First-principles data

[r²SCAN] Ti2NbPd9 [P4/mmm]: largest local spin moment inside an integration sphere = 0.40 μ_B
[r2SCAN+U] NaFe2Mo2O8(OH)·H2O [Cm, No. 8]: largest local spin moment inside an integration sphere = 3.44 μ_B, average spin splitting in the highest 1 eV of occupied states = 0.040 eV, average spin splitting in the lowest 1 eV of unoccupied states = 0.035 eV, E(best non-AM order) − E(best AM order) = -0.2 meV per magnetic atom
[r²SCAN] NbFeAl2 [P4/mmm, No. 123]: largest local spin moment inside an integration sphere = 1.22 μ_B
[r²SCAN] CoRuIr6 [P4/mmm, No. 123]: largest local spin moment inside an integration sphere = 2.08 μ_B
[r2SCAN+rVV10] RbAuPaTe3 [Cmcm, No. 63]: largest local spin moment inside an integration sphere = 1.08 μ_B, E(best non-AM order) − E(best AM order) = -3.3 meV per magnetic atom
[r²SCAN] Sr2Fe2OS2F2 [I4/mmm, No. 139]: largest local spin moment inside an integration sphere = 3.21 μ_B, E(best non-AM order) − E(best AM order) = -51 meV per magnetic atom; vs lab value: ordered moment = 3.3 μB (for Fe, 12 K, neutron powder diffraction)
[r2SCAN+U] CrSbO4 [P21/c]: largest local spin moment inside an integration sphere = 2.43 μ_B, E(best non-AM order) − E(best AM order) = -1.4 meV per magnetic atom
[r2SCAN+rVV10] Rb3La3NpSe8 [R-3m, No. 166]: largest local spin moment inside an integration sphere = 3.07 μ_B
[r²SCAN] AgTiWO6 [C2/c]: largest local spin moment inside an integration sphere = 0.43 μ_B, E(best non-AM order) − E(best AM order) = -21 meV per magnetic atom
[r²SCAN] NiPt(CN)6 [Fm-3m, No. 225]: largest local spin moment inside an integration sphere = 1.69 μ_B
[r2SCAN+U] MnSc2TiO6 [P21/c, No. 14]: largest local spin moment inside an integration sphere = 4.06 μ_B, E(best non-AM order) − E(best AM order) = -1.5 meV per magnetic atom
[r2SCAN+rVV10] TiTa2Te4Se2 [P3m1]: largest local spin moment inside an integration sphere = 0.44 μ_B